- CsWBr6 (R-3m), +1.5% biaxial strain in the (0001) plane: AM05 theoretical band gap 0.00 eV
- orthorhombic MgZnO₂ (Cmmm, #65), at 4.5 GPa: hybrid DFT (HSE06) theoretical band gap 3.85 eV; vs expt.: MgZnO2 (alloy, P63mc): band gap = 4.5 eV (film)
- trigonal Pb₂MgS₃ (P3̄m1, #164): WC theoretical band gap 0.38 eV
- orthorhombic TaW₃Mo₄ (Pmmm, #47), -0.75% biaxial strain in the (100) plane: AM05 theoretical band gap 0.00 eV
- rhombohedral GaN (R3m, #160), on the lattice of AlN: hybrid DFT (HSE06) theoretical band gap 3.72 eV; vs expt.: unstrained GaN (hexagonal, P63mc): band gap = 3.36 eV (300 K)
- orthorhombic ScInO₂ClBr (Pmm2, #25): HSE06+D3(BJ) theoretical band gap 3.97 eV
- monoclinic ZrScRh₁₀ (C2/m, #12), -2.25% uniaxial strain along [100]: hybrid DFT (HSE06) theoretical band gap 0.00 eV
- tetragonal Ir₄GeSi (P4/mmm, #123): hybrid DFT (HSE06) theoretical band gap 0.00 eV